r²SCAN+rVV10 run on monoclinic LiMnP2S6 (C2/c, #15) finished: E_f = -0.66 eV/atom
r²SCAN+rVV10 run on rhombohedral Cs3NaNp3S8 (R-3m, #166), 237Np Mössbauer effect finished: isomer shift at Np nuclei (NpAl2 standard) = -3 mm/s
DFT-r2SCAN run on cubic La5Rh3Al2 (I213, #199) finished: fractional change in magnetic moment per fractional change in volume = 1.72, B = 68.0 GPa
DFT-r2SCAN run on orthorhombic SrCoGe2 (Cmcm, #63) finished: Sr 4d partial density of states at the Fermi level per eV per Sr atom = 0.31, Co 3d partial density of states at the Fermi level per eV per Co atom = 0.98, Ge 4s partial density of states at the Fermi level per eV per Ge atom = 0.030, Ge 4p partial density of states at the Fermi level per eV per Ge atom = 0.30
r²SCAN+rVV10 run on triclinic C2H10N12O (P-1, #2) finished: energy above hull (E_hull) = 312 meV/atom, energy of cohesion = 3.97 eV/atom, ρ_calc = 1.78 g/cm3
DFT-r2SCAN run on orthorhombic SrPd2Sn (Pnma, #62) finished: imaginary dielectric function ε_2 (interband only) at 3 eV = 8.3, imaginary dielectric function ε_2 (interband only) at 5 eV = 4.5
r²SCAN+rVV10 run on triclinic C8H3Cl3N2O2 (P-1, #2) finished: average Bader volume of C = 8.4 Å3, average Bader volume of H = 2.3 Å3, average Bader volume of O = 15.8 Å3, average Bader volume of N = 18.9 Å3, average Bader volume of Cl = 28.1 Å3
r²SCAN + spin-orbit coupling run on CrPd5As (P4/mmm) finished: magnetocrystalline anisotropy constant = 0.22 MJ/m³, magnetocrystalline anisotropy energy = 0.15 meV per magnetic atom
DFT-r2SCAN run on La3UO6Cl3 (P63/m) finished: shortest U–O distance = 2.09 angstrom, shortest La–O distance = 2.44 angstrom, shortest La–Cl distance = 3.06 angstrom
r²SCAN+rVV10 run on PbSn3S4 (Pm) finished: average Bader charge of Pb = 1.03 e, average Bader charge of Sn = 1.03 e, average Bader charge of S = -1.03 e
DFT-r2SCAN run on tetragonal CoIrGa2 (P4/mmm, #123) finished: saturation magnetisation μ_0M_s = 0.14 T, spin polarization at the Fermi level = 20 %
r²SCAN+rVV10 shifted to the HSE06 gap run on AgCrO4 (P21/c) finished: refractive index (589 nm, 9° from c) = 1.52, refractive index n_b at 589 nm = 2.28, n(589 nm) nearly ⊥ bc = 2.64
r²SCAN+rVV10 run on rock-salt PbTe (Fm-3m) finished: Pugh ratio (K/G) = 1.63, longitudinal speed of sound = 3.16 km/s, speed of sound (transverse waves) = 1.84 km/s, Debye velocity = 2.04 km/s, Debye temperature (Θ_D) = 187 K, minimum lattice thermal conductivity κ_min = 0.36 W/m·K; vs observed: longitudinal speed of sound = 2910 m/s (rock-salt, ultrasonic), transverse speed of sound = 1610 m/s (rock-salt, ultrasonic), mean speed of sound = 1.814 km/s (polycrystal, 295 K, ultrasonic pulse-echo), Debye temperature = 130 K (calorimetric, average over 20-260 K)
DFT-r2SCAN run on tetragonal AuAsO4 (I-4, #82) finished: basal-plane hole effective mass = 8.7 m_0, hole effective mass along the c axis = 4.1 m_0
r²SCAN+U run on orthorhombic TlCaCrF6 (Imma, #74) finished: E_f = -3.20 eV/atom
r²SCAN+U+rVV10 shifted to the HSE06 gap run on monoclinic MnC2O4·2H2O finished: n (λ = 589 nm, E at 4° to a) = 1.50, RI at 589 nm (close to the ab-plane normal) = 1.62, refractive index n_b at 589 nm = 1.78
DFT-r2SCAN run on orthorhombic LaY5Al6 (Immm, #71) finished: average Bader volume of La = 24.8 Å3, average Bader volume of Y = 17.8 Å3, average Bader volume of Al = 29.1 Å3
DFT-r2SCAN run on orthorhombic Y3ScCSb2 (Immm, #71) finished: λ at the reflectance dip = 640 nm, R at the reflectance dip = 29 %
DFT-r2SCAN run on rhombohedral LaMg2Pd4Zn (R-3m, #166) finished: shortest Pd–Zn distance = 2.57 angstrom, shortest Mg–Pd distance = 2.65 angstrom, shortest La–Pd distance = 3.13 angstrom
DFT-r2SCAN run on hexagonal lanthanum indate (LaInO3) (P63cm, #185) finished: energy spacing of the two uppermost valence bands = 0.00 eV
DFT-r2SCAN run on cubic K2EuIrO6 (Fm-3m, #225) finished: abs(m_spin) on Eu (SOC) = 5.91 μ_B, abs(m_spin) on Ir (SOC) = 0.48 μ_B
DFT-r2SCAN run on rhombohedral Y4MgRu2Ag (R-3m, #166) finished: σ_abs/V for a small spherical nanoparticle in water at λ = 400–700 nm = 18 μm²/μm³, σ_abs/V for a small spherical nanoparticle in water at λ = 700–1350 nm = 6.8 μm²/μm³
DFT-r2SCAN run on orthorhombic Ba3Ag9Al2 (Immm, #71) finished: spectral width of the hyperbolic regime = 0.00 eV, average interband ε₂ between 800 and 2500 nm = 35
DFT-HSE06 run on cubic YAg6O8Cl (Fm-3m, #225) finished: calculated band gap E_g = 0.00 eV
r²SCAN+rVV10 run on triclinic TlGaCl5 (P-1, #2) finished: E_f = -1.23 eV/atom
DFT-r2SCAN run on tetragonal LaYAu2 (P4/mmm, #123) finished: bulk resistivity times mean free path along the axis where the product is largest = 14.6 ×10⁻¹⁶ Ω m²
DFT-HSE06 run on orthorhombic Rb(H2Se)(SeH) (Cmc21, #36) finished: calculated band gap E_g = 4.04 eV
DFT-r2SCAN run on TaAl (Cmmm) finished: tantalum 5d occupation number per atom = 4.2, barycentre of the filled part of the Ta 5d band referenced to the Fermi energy = -2.45 eV, aluminum 3p occupation number per atom = 2.2, barycentre of the filled part of the Al 3p band referenced to the Fermi energy = -3.79 eV
DFT-HSE06 run on hexagonal LuNbN2 (P63/mmc, #194) finished: calculated band gap E_g = 0.68 eV
r²SCAN+rVV10 run on TlAgGeSe3 (P21/m) finished: energy above hull (E_hull) = 42 meV/atom, energy of cohesion = 3.25 eV/atom, ρ_calc = 6.50 g/cm3, formation energy E_f calculated with spin–orbit coupling (SOC) = -0.274 eV/atom
DFT-r2SCAN run on tetragonal BaPd2GeSb (P4/nmm, #129), 121Sb Mössbauer effect finished: isomer shift at Sb nuclei (InSb standard) = 0.84 mm/s, quadrupolar coupling constant at the Sb nucleus = -3.80 mm/s, electric field gradient V_zz at Sb = 8.67 ×10²¹ V/m², electric field gradient asymmetry η at the antimony nucleus = 0.00
DFT-r2SCAN run on tetragonal Ni9Ge4B2 (I-42m, #121) finished: L* = 78, a* value = 1, b* value = 6, chroma C* = 6